| formula | symmetry | system | theory | calculated energy gap [eV] | experiment |
|---|---|---|---|---|---|
| ordered GaP0.4As0.6 | C2, monoclinic | same cell size and shape as In5P2As3 | HSE06 hybrid DFT | 0.0 | unstrained GaP0.4As0.6 (alloy, F-43m): band gap 1.91 eV (300 K) |